{"formula": "La2O3", "sg": "Pnma", "xc": "r²SCAN", "bulk modulus [GPa]": 108, "experimental value": "La2O3 (A-type hexagonal, P-3m1): bulk modulus = 113 GPa"}
{"formula": "rhombohedral RbMoO2", "sg": "#166", "xc": "r2SCAN+U", "bulk modulus [GPa]": 108}
{"formula": "monoclinic Mn2FeRhSi", "sg": "#4", "xc": "r²SCAN", "bulk modulus [GPa]": 148}
{"formula": "Co3C", "sg": "Pnma", "xc": "r²SCAN", "bulk modulus [GPa]": 250, "experimental value": "bulk modulus = 237 GPa (synchrotron XRD in a diamond anvil cell)"}
{"formula": "W2Re10C7", "sg": "P63/mmc", "xc": "r²SCAN", "bulk modulus [GPa]": 420}
{"formula": "rhombohedral CoFe3In3O10", "sg": "#160", "xc": "r2SCAN+U", "bulk modulus [GPa]": 181}
{"formula": "RbNbO3", "sg": "P-1", "xc": "r²SCAN", "bulk modulus [GPa]": 45}
{"formula": "orthorhombic La4NiAu3", "sg": "#25", "xc": "r²SCAN", "bulk modulus [GPa]": 67}
{"formula": "tetragonal MgMnGe", "sg": "#129", "xc": "r²SCAN", "bulk modulus [GPa]": 68}
{"formula": "cubic FeF3", "sg": "#221", "xc": "r2SCAN+U", "bulk modulus [GPa]": 115, "experimental value": "FeF3 (R-3c): bulk modulus = 14 GPa (time-of-flight neutron powder diffraction to 8.28 GPa)"}
{"formula": "trigonal Ni2ZrRuCl12", "sg": "#149", "xc": "r2SCAN+U+rVV10", "bulk modulus [GPa]": 20}
{"formula": "tetragonal MnPdGa4", "sg": "#139", "xc": "r²SCAN", "bulk modulus [GPa]": 91}
{"formula": "antiperovskite Ca3SnO", "sg": "Pm-3m", "xc": "r²SCAN", "bulk modulus [GPa]": 60}
{"formula": "hexagonal HfFeGe", "sg": "#189", "xc": "r²SCAN", "bulk modulus [GPa]": 146}
{"formula": "monoclinic V2B2O5", "sg": "#14", "xc": "r2SCAN+U", "bulk modulus [GPa]": 127}
{"formula": "tetragonal BaAu2S2", "sg": "#141", "xc": "r²SCAN", "bulk modulus [GPa]": 39}
{"formula": "Cu3CdTc4O12", "sg": "Im-3", "xc": "r2SCAN+U", "bulk modulus [GPa]": 233}
{"formula": "tetragonal Fe4NiRh", "sg": "#123", "xc": "r²SCAN", "bulk modulus [GPa]": 192}
{"formula": "tetragonal Mg5VO6", "sg": "#123", "xc": "r2SCAN+U", "bulk modulus [GPa]": 170}
{"formula": "rhombohedral Be3N2", "sg": "#166", "xc": "r²SCAN", "bulk modulus [GPa]": 177}
{"formula": "tetragonal Ti2VCo3H5", "sg": "#129", "xc": "r²SCAN", "bulk modulus [GPa]": 177}
{"formula": "monoclinic Mn2GeWO6", "sg": "#14", "xc": "r2SCAN+U", "bulk modulus [GPa]": 214}
{"formula": "monoclinic FeOsO4", "sg": "#13", "xc": "r²SCAN", "bulk modulus [GPa]": 209}
{"formula": "tetragonal ZnMnO2", "sg": "#121", "xc": "r2SCAN+U", "bulk modulus [GPa]": 134}